Calculated properties

| Compound | Symmetry | Case | Method | Result | lab value |
|---|---|---|---|---|---|
| Eu(N3)F | P4/nmm | - | r2SCAN+U, with Eu²⁺ and U = 5 eV | position of the lowest empty 4f level by r2SCAN+U 12.6 eV; position of the highest filled 4f level by r2SCAN+U 1.7 eV | - |
| Sr12(O2)13 | P-1, triclinic | - | G0W0@r2SCAN | calculated excess of the least direct gap over the band gap by G0W0, before the exciton 0.02 eV | - |
| ordered Mg0.5Cd0.5 | P-6m2, hexagonal | treated as non-magnetic | r2SCAN | volume 21.5 Å³/atom | Mg0.5Cd0.5 (Pmma): volume 21.31 Å³/atom (diffraction) |
| ZrCu4Al | F-43m | - | r2SCAN | formation energy -0.20 eV/atom | - |
| LaCuOSe | P4/nmm, tetragonal | - | r2SCAN | volume 18.1 Å³/atom | volume 18.19 Å³/atom (diffraction) |
| La2IrPtAs2 | P-3m1, trigonal | - | r2SCAN | bulk modulus 113 GPa | - |
| KLu(SeO4)2 | R-3 | - | r2SCAN | volume 15.4 Å³/atom | - |
| Ru2TiIn | Fm-3m, cubic | - | r2SCAN | formation energy -0.43 eV/atom | - |
| NaScF4 | I41/amd | - | r2SCAN | magnetic moment 0.00 μB/atom | - |
| Heusler DyPd2In | - | - | PBE | shear modulus 31.3 GPa; Young's modulus 85 GPa | - |
| KMn3O4 | I-4, tetragonal | transition: Curie | r2SCAN+U fit to orders, mean field | mean-field Curie temperature by the fit to orders 271 K | - |
| Ba2AuAsF2 | P63/mmc | - | HSE06 | volume 23.9 Å³/atom | - |